First-principles data

Compound & Symmetry & System & Method & Remark & Result & experimental value \\
\hline
fcc nickel & - & - & DFT (PBEsol) & - & average volume per atom 10.4 A^3/atom & volume = 10.94 Å³/atom (diffraction) \\
carbon (C) & R$\bar{3}$m & initially R$\bar{3}$m, polymorph 1 & DFT (PBE) & doubtful: it includes the strain energy of another functional's geometry & total-energy difference E − E_P63/mmc -0.49 meV atom⁻¹ & - \\
SiGe & P-3m1 & - & revPBE & - & computed VBM–CBM gap 0.21 eV & Si0.5Ge0.5 (alloy, amorphous): optical gap = 1.45 eV (film, hydrogenated a-Si,Ge:H, about 50 at.% Ge, glow discharge, Tauc plot) \\
ordered Sn$_{0.625}$Ge$_{0.375}$ & Cm & - & r2SCAN meta-GGA & - & average volume per atom 30.4 A^3/atom & - \\